Relaxed structures from a DFT study of Er on Hf's site in HfS2 (P-3m1)

They can include metastable forms and reference structures, such as a clean host or a free molecule. Learned potentials proposed many of the starting structures, and made any amorphous part.

A periodic cell (ErHf17S36, charge -1), relaxed in r2SCAN+rVV10:
54
Lattice="10.8913 0 0 5.4457 9.4321 0 0 0 11.7602" pbc="T T T"
Hf 3.628 0.003 0.002
Hf 9.082 3.147 0.004
Hf 3.645 6.288 0.004
Hf 10.9 6.291 0.006
S 3.644 2.104 1.438
S 7.256 2.104 1.439
S 5.453 5.232 1.442
S 9.087 5.244 1.43
S 12.704 5.24 1.425
S 10.894 8.379 1.427
S 10.896 2.216 1.456
S 7.371 8.322 1.457
S 14.422 8.326 1.46
S 1.817 1.048 4.453
S 5.446 1.046 4.452
S 9.077 1.049 4.454
S 3.631 4.194 4.452
S 7.263 4.194 4.452
S 10.892 4.195 4.455
S 5.447 7.336 4.452
S 9.078 7.336 4.453
S 12.706 7.336 4.454
Hf 7.262 -0.001 5.88
Hf 1.815 3.144 5.88
Hf 5.447 3.143 5.878
Hf 9.076 3.144 5.881
Hf 3.631 6.29 5.88
Hf 7.262 6.29 5.88
Hf 10.891 6.29 5.883
Hf 5.446 9.431 5.88
Hf 9.076 9.43 5.88
S 3.632 2.095 7.305
S 7.26 2.095 7.306
S 10.891 2.095 7.307
S 5.446 5.239 7.304
S 9.075 5.239 7.309
S 12.707 5.24 7.308
S 7.261 8.384 7.308
S 10.892 8.385 7.31
S 14.522 8.384 7.308
S 1.925 1.108 10.296
S 5.449 1.058 10.335
S 8.973 1.111 10.303
S 3.638 4.193 10.334
S 7.262 4.187 10.33
S 10.895 4.204 10.32
S 5.45 7.211 10.302
S 9.089 7.332 10.319
S 12.703 7.33 10.325
Hf 1.817 3.139 11.757
Hf 5.452 3.144 11.756
Hf 7.272 6.286 11.756
Er 5.451 9.431 11.757
Hf 12.718 9.43 11.758

A periodic cell (ErHf17S36, charge +1), relaxed in r2SCAN+rVV10:
54
Lattice="10.8913 0 0 5.4457 9.4321 0 0 0 11.7602" pbc="T T T"
Hf 9.091 9.396 0.03
Hf 5.508 3.116 0.094
Hf 7.315 6.291 0.052
Hf 10.923 6.263 0.074
S 7.237 8.404 1.303
S 12.808 5.188 1.409
S 10.395 1.478 1.514
S 3.566 2.092 1.461
S 7.194 2.133 1.506
S 9.114 5.174 1.458
S 5.429 5.298 1.468
S 10.953 8.385 1.456
S 14.767 9.093 1.505
S 3.617 4.202 4.446
S 1.804 1.046 4.464
S 5.445 1.038 4.461
S 9.055 1.06 4.529
S 7.272 4.201 4.461
S 10.879 4.189 4.466
S 9.071 7.342 4.46
S 5.441 7.352 4.463
S 12.706 7.353 4.465
Hf 3.626 0.006 5.895
Hf 7.242 0.003 5.936
Hf 10.887 0.005 5.913
Hf 5.441 3.149 5.862
Hf 12.706 3.147 5.889
Hf 9.066 3.156 5.934
Hf 7.257 6.295 5.892
Hf 10.886 6.294 5.894
Hf 14.52 6.29 5.889
S 3.637 2.108 7.312
S 7.228 2.117 7.334
S 10.899 2.106 7.347
S 5.44 5.232 7.312
S 12.702 5.243 7.331
S 9.072 5.259 7.346
S 7.261 8.385 7.34
S 10.874 8.381 7.349
S 14.518 8.374 7.347
S 8.844 1.181 10.147
S 2.113 1.184 10.17
S 5.485 7.016 10.181
S 3.686 4.188 10.257
S 5.448 1.11 10.357
S 10.911 4.098 10.429
S 7.22 4.165 10.361
S 9.163 7.292 10.355
S 12.783 7.364 10.425
Er 5.515 9.406 11.11
Hf 2.003 3.166 11.635
Hf 7.233 0.067 11.723
Hf 9.005 3.112 11.724
Hf 3.719 6.17 11.661

A periodic cell (ErHf35S72, charge -1), relaxed in r2SCAN+rVV10 with forces of up to 0.12 eV/Å left:
108
Lattice="10.8913 -6.2881 -5.8801 0 12.5762 -5.8801 10.8913 6.2881 5.8801" pbc="T T T"
S 10.895 -2.076 -7.32
S 9.077 1.058 -7.314
S 12.712 1.058 -7.313
S 7.265 4.192 -7.313
S 10.895 4.195 -7.316
S 14.528 4.191 -7.311
S 5.458 7.328 -7.314
S 9.084 7.333 -7.316
S 12.708 7.335 -7.316
S 16.334 7.33 -7.314
S 3.651 10.469 -7.32
S 7.275 10.477 -7.313
S 10.896 10.481 -7.312
S 14.517 10.477 -7.314
S 18.138 10.47 -7.32
Hf 9.082 -3.146 -5.879
Hf 7.264 0.001 -5.88
Hf 10.894 0 -5.881
Hf 5.452 3.145 -5.88
Hf 9.08 3.147 -5.881
Hf 12.71 3.148 -5.881
Hf 3.636 6.286 -5.88
Hf 7.269 6.286 -5.882
Hf 10.896 6.288 -5.884
Hf 14.523 6.287 -5.881
Hf 1.817 9.437 -5.88
Hf 5.45 9.431 -5.881
Hf 9.084 9.43 -5.881
Hf 12.709 9.43 -5.881
Hf 16.341 9.432 -5.88
S 12.722 -1.019 -4.453
S 3.655 8.359 -4.451
S 5.481 11.523 -4.452
S 10.894 -4.062 -4.417
S 9.069 -1.017 -4.449
S 7.266 2.106 -4.447
S 10.895 2.104 -4.449
S 14.526 2.108 -4.448
S 5.46 5.236 -4.447
S 9.085 5.243 -4.446
S 12.707 5.243 -4.445
S 16.331 5.235 -4.448
S 7.272 8.38 -4.449
S 10.896 8.379 -4.445
S 14.519 8.38 -4.448
S 18.134 8.358 -4.45
S 1.934 11.461 -4.412
S 9.09 11.522 -4.448
S 12.702 11.522 -4.447
S 16.307 11.521 -4.448
S 19.86 11.465 -4.423
S 1.935 1.114 -1.469
S 19.859 1.111 -1.458
S 10.893 16.638 -1.462
S 5.481 1.053 -1.428
S 9.09 1.054 -1.433
S 12.703 1.054 -1.432
S 16.307 1.055 -1.432
S 3.655 4.217 -1.429
S 7.272 4.196 -1.431
S 10.896 4.197 -1.435
S 14.519 4.195 -1.432
S 18.135 4.217 -1.431
S 5.46 7.341 -1.434
S 9.085 7.333 -1.435
S 12.707 7.333 -1.435
S 16.331 7.341 -1.432
S 7.266 10.469 -1.433
S 10.895 10.472 -1.432
S 14.526 10.469 -1.432
S 9.07 13.591 -1.43
S 12.723 13.595 -1.43
Er 0.012 0.001 0
Hf 3.627 -0.001 0
Hf 7.268 0 0
Hf 10.896 0 0
Hf 14.525 -0.001 0
Hf 18.155 0 0
Hf 1.816 3.137 -0.001
Hf 5.45 3.144 0.001
Hf 9.083 3.146 0.001
Hf 12.708 3.146 0.001
Hf 16.341 3.144 0
Hf 3.637 6.291 0
Hf 7.268 6.29 0.001
Hf 10.895 6.288 0.004
Hf 14.522 6.288 0.001
Hf 5.451 9.431 0
Hf 9.081 9.428 0.001
Hf 12.71 9.429 0.001
Hf 7.264 12.574 0
Hf 10.897 12.575 0
Hf 9.081 15.721 -0.001
S 3.652 2.105 1.439
S 7.275 2.099 1.434
S 10.896 2.095 1.432
S 14.517 2.099 1.433
S 18.139 2.107 1.44
S 5.458 5.247 1.434
S 9.083 5.242 1.435
S 12.707 5.242 1.436
S 16.334 5.246 1.433
S 7.265 8.385 1.433
S 10.895 8.38 1.436
S 14.528 8.385 1.43
S 9.079 11.518 1.433
S 12.714 11.518 1.434
S 10.895 14.651 1.44

A periodic cell (ErHf17S36, charge -1), relaxed in HSE06:
54
Lattice="10.8913 0 0 5.4457 9.4321 0 0 0 11.7602" pbc="T T T"
Hf 3.628 0.002 0.002
Hf 1.819 3.142 0
Hf 9.081 3.139 0.002
Hf 3.637 6.296 0.002
Hf 10.906 6.292 0.005
S 3.639 2.098 1.445
S 7.256 2.099 1.444
S 5.448 5.23 1.438
S 9.085 5.244 1.427
S 12.709 5.241 1.434
S 10.898 8.384 1.428
S 10.899 2.22 1.465
S 7.372 8.325 1.465
S 14.423 8.326 1.472
S 1.815 1.05 4.448
S 5.448 1.048 4.447
S 9.077 1.049 4.448
S 3.628 4.193 4.445
S 7.264 4.191 4.448
S 10.893 4.194 4.453
S 5.445 7.338 4.45
S 9.079 7.336 4.457
S 12.706 7.335 4.455
Hf 3.631 0.005 5.88
Hf 7.263 0.001 5.88
Hf 10.892 0.003 5.879
Hf 1.817 3.143 5.88
Hf 5.444 3.145 5.875
Hf 9.078 3.143 5.88
Hf 3.632 6.285 5.88
Hf 7.26 6.286 5.88
Hf 10.894 6.286 5.886
S 3.633 2.1 7.309
S 7.258 2.099 7.306
S 10.894 2.097 7.312
S 5.445 5.235 7.309
S 9.074 5.238 7.312
S 12.711 5.236 7.314
S 7.261 8.384 7.309
S 10.891 8.387 7.311
S 14.523 8.383 7.309
S 5.453 1.046 10.33
S 1.925 1.11 10.293
S 8.974 1.109 10.289
S 3.641 4.195 10.332
S 7.258 4.189 10.332
S 10.894 4.2 10.32
S 5.446 7.213 10.293
S 9.091 7.332 10.319
S 12.704 7.337 10.313
Er 0.002 0 11.759
Hf 5.448 3.135 11.756
Hf 7.266 6.293 11.756
Hf 12.725 9.43 11.758

A periodic cell (ErHf17S36, net moment 1 μB), relaxed in HSE06:
54
Lattice="10.8913 0 0 5.4457 9.4321 0 0 0 11.7602" pbc="T T T"
Hf 3.628 0.002 0.002
Hf 9.082 3.148 0.004
Hf 3.645 6.288 0.004
Hf 10.9 6.291 0.006
S 3.644 2.104 1.446
S 7.256 2.104 1.447
S 5.454 5.233 1.45
S 9.087 5.245 1.438
S 12.704 5.24 1.433
S 10.894 8.379 1.434
S 10.896 2.216 1.464
S 7.371 8.322 1.465
S 14.422 8.326 1.468
S 1.816 1.048 4.446
S 5.446 1.046 4.444
S 9.077 1.049 4.446
S 3.631 4.194 4.445
S 7.263 4.194 4.444
S 10.891 4.195 4.448
S 5.447 7.336 4.445
S 9.078 7.336 4.445
S 12.705 7.336 4.447
Hf 7.262 -0.001 5.88
Hf 1.815 3.144 5.88
Hf 5.447 3.144 5.878
Hf 9.076 3.144 5.881
Hf 3.631 6.29 5.88
Hf 7.262 6.29 5.88
Hf 10.891 6.289 5.883
Hf 5.446 9.431 5.88
Hf 9.076 9.43 5.88
S 3.632 2.095 7.312
S 7.261 2.095 7.314
S 10.891 2.095 7.314
S 5.447 5.239 7.312
S 9.075 5.24 7.317
S 12.707 5.24 7.316
S 7.261 8.384 7.316
S 10.892 8.385 7.317
S 14.522 8.384 7.316
S 1.925 1.108 10.289
S 5.449 1.058 10.327
S 8.973 1.112 10.295
S 3.638 4.192 10.326
S 7.262 4.187 10.322
S 10.895 4.204 10.312
S 5.45 7.21 10.294
S 9.089 7.332 10.312
S 12.703 7.33 10.317
Hf 1.816 3.139 11.757
Hf 5.452 3.144 11.756
Hf 7.273 6.286 11.756
Er 5.451 9.431 11.757
Hf 12.718 9.43 11.758

A periodic cell (ErHf17S36, charge +1), relaxed in HSE06:
54
Lattice="10.8913 0 0 5.4457 9.4321 0 0 0 11.7602" pbc="T T T"
Hf 9.093 9.398 0.038
Hf 5.508 3.119 0.099
Hf 7.317 6.29 0.058
Hf 10.93 6.259 0.082
S 7.227 8.41 1.297
S 12.817 5.188 1.411
S 10.385 1.468 1.514
S 3.573 2.093 1.469
S 7.193 2.129 1.517
S 9.116 5.172 1.462
S 5.432 5.294 1.474
S 10.954 8.383 1.46
S 14.759 9.091 1.502
S 3.616 4.202 4.44
S 1.805 1.048 4.462
S 5.445 1.038 4.457
S 9.056 1.059 4.523
S 7.272 4.201 4.458
S 10.877 4.192 4.466
S 9.07 7.342 4.456
S 5.439 7.351 4.462
S 12.704 7.353 4.465
Hf 3.626 0.006 5.889
Hf 7.24 0.003 5.934
Hf 10.89 0.004 5.91
Hf 12.706 3.149 5.883
Hf 5.44 3.151 5.855
Hf 9.065 3.158 5.932
Hf 7.256 6.295 5.887
Hf 10.885 6.296 5.89
Hf 14.518 6.289 5.884
S 3.635 2.107 7.306
S 7.227 2.117 7.33
S 10.899 2.106 7.342
S 5.44 5.234 7.306
S 12.7 5.245 7.323
S 9.071 5.263 7.34
S 7.264 8.384 7.335
S 10.87 8.381 7.344
S 14.519 8.376 7.341
S 2.13 1.191 10.171
S 8.825 1.189 10.151
S 5.49 6.999 10.179
S 3.698 4.189 10.254
S 5.445 1.113 10.36
S 10.911 4.089 10.446
S 7.219 4.165 10.367
S 9.164 7.292 10.367
S 12.787 7.365 10.435
Er 5.509 9.409 11.096
Hf 2.016 3.168 11.638
Hf 7.224 0.071 11.729
Hf 8.996 3.111 11.736
Hf 3.726 6.172 11.668

A periodic cell (ErHf17S36, charge +1), relaxed in DD-RSH-CAM:
54
Lattice="10.8913 0 0 5.4457 9.4321 0 0 0 11.7602" pbc="T T T"
Hf 9.095 9.399 0.041
Hf 5.508 3.119 0.105
Hf 7.316 6.288 0.061
Hf 10.931 6.259 0.083
S 7.225 8.412 1.298
S 12.818 5.187 1.414
S 10.384 1.465 1.516
S 3.571 2.094 1.475
S 7.195 2.127 1.524
S 9.117 5.171 1.466
S 5.43 5.296 1.481
S 10.956 8.383 1.465
S 14.76 9.092 1.504
S 3.615 4.202 4.435
S 1.804 1.047 4.458
S 5.446 1.037 4.454
S 9.056 1.059 4.519
S 7.273 4.201 4.455
S 10.876 4.191 4.464
S 9.069 7.342 4.454
S 5.438 7.352 4.458
S 12.704 7.355 4.462
Hf 3.626 0.007 5.889
Hf 7.241 0.004 5.935
Hf 10.889 0.005 5.909
Hf 12.707 3.148 5.883
Hf 5.439 3.15 5.853
Hf 9.065 3.156 5.934
Hf 7.255 6.295 5.887
Hf 10.885 6.296 5.89
Hf 14.518 6.289 5.884
S 3.636 2.108 7.309
S 7.226 2.117 7.334
S 10.9 2.106 7.346
S 5.439 5.233 7.309
S 12.701 5.244 7.325
S 9.07 5.263 7.343
S 7.264 8.385 7.338
S 10.87 8.382 7.347
S 14.52 8.375 7.345
S 8.818 1.194 10.144
S 2.141 1.194 10.162
S 5.492 6.987 10.171
S 3.699 4.189 10.253
S 5.446 1.115 10.36
S 10.91 4.09 10.442
S 7.218 4.164 10.366
S 9.162 7.293 10.366
S 12.786 7.366 10.431
Er 5.51 9.409 11.08
Hf 2.015 3.167 11.638
Hf 7.224 0.071 11.73
Hf 8.996 3.111 11.738
Hf 3.725 6.175 11.669

A periodic cell (ErHf17S36, charge -1), relaxed in DD-RSH-CAM:
54
Lattice="10.8913 0 0 5.4457 9.4321 0 0 0 11.7602" pbc="T T T"
Hf 3.628 0.003 0.002
Hf 9.082 3.147 0.004
Hf 3.645 6.288 0.004
Hf 10.9 6.292 0.006
S 3.644 2.104 1.447
S 7.256 2.104 1.447
S 9.087 5.245 1.438
S 12.704 5.24 1.433
S 10.894 8.379 1.435
S 10.896 2.216 1.465
S 5.454 5.232 1.45
S 7.371 8.322 1.465
S 14.422 8.326 1.468
S 1.816 1.048 4.445
S 5.446 1.046 4.444
S 9.077 1.048 4.445
S 3.631 4.194 4.444
S 7.263 4.194 4.443
S 10.891 4.195 4.447
S 5.447 7.336 4.444
S 9.078 7.336 4.444
S 12.705 7.336 4.446
Hf 7.262 -0.001 5.88
Hf 1.815 3.144 5.88
Hf 5.447 3.143 5.878
Hf 9.076 3.144 5.881
Hf 3.631 6.29 5.88
Hf 7.262 6.29 5.879
Hf 10.891 6.29 5.882
Hf 5.446 9.431 5.88
Hf 9.076 9.43 5.88
S 3.632 2.095 7.313
S 7.261 2.095 7.315
S 10.892 2.095 7.315
S 5.447 5.239 7.312
S 9.075 5.24 7.317
S 12.708 5.24 7.316
S 7.262 8.384 7.316
S 10.892 8.386 7.318
S 14.522 8.384 7.316
S 1.925 1.107 10.288
S 5.449 1.058 10.326
S 8.973 1.111 10.295
S 3.638 4.192 10.325
S 7.262 4.187 10.322
S 10.895 4.204 10.312
S 5.45 7.211 10.294
S 9.089 7.332 10.311
S 12.703 7.33 10.316
Hf 1.817 3.139 11.757
Hf 5.452 3.144 11.756
Hf 7.272 6.286 11.756
Er 5.451 9.431 11.757
Hf 12.718 9.43 11.758

A periodic cell (ErHf17S36, net moment 1 μB), relaxed in DD-RSH-CAM:
54
Lattice="10.8913 0 0 5.4457 9.4321 0 0 0 11.7602" pbc="T T T"
Hf 3.636 0 -0.001
Hf 7.27 -0.001 0.001
Hf 9.075 3.15 0.003
Hf 3.634 6.289 0.002
Hf 10.901 6.291 0.006
S 3.639 2.098 1.446
S 5.448 5.232 1.444
S 9.085 5.247 1.442
S 12.705 5.243 1.443
S 10.896 8.382 1.439
S 7.256 2.101 1.45
S 10.896 2.228 1.468
S 7.377 8.32 1.471
S 14.417 8.324 1.478
S 1.815 1.049 4.44
S 5.447 1.047 4.439
S 9.077 1.048 4.439
S 3.629 4.191 4.439
S 7.263 4.191 4.439
S 10.894 4.194 4.444
S 5.446 7.337 4.442
S 9.078 7.335 4.447
S 12.706 7.333 4.446
Hf 0 0.003 5.88
Hf 3.631 0.004 5.88
Hf 7.262 0.002 5.879
Hf 1.815 3.144 5.88
Hf 5.446 3.144 5.875
Hf 9.078 3.144 5.879
Hf 3.633 6.286 5.881
Hf 7.26 6.285 5.881
Hf 10.892 6.286 5.886
S 3.633 2.101 7.317
S 7.26 2.099 7.316
S 10.893 2.098 7.32
S 5.445 5.235 7.317
S 9.075 5.239 7.321
S 12.71 5.239 7.321
S 7.261 8.385 7.317
S 10.892 8.387 7.318
S 14.523 8.384 7.318
S 5.455 1.048 10.32
S 1.931 1.112 10.287
S 8.969 1.114 10.285
S 3.645 4.192 10.322
S 7.258 4.186 10.317
S 10.894 4.199 10.314
S 5.449 7.205 10.29
S 9.091 7.329 10.312
S 12.703 7.337 10.312
Er 0.003 0 11.758
Hf 1.823 3.148 11.759
Hf 5.452 3.136 11.755
Hf 7.272 6.284 11.755
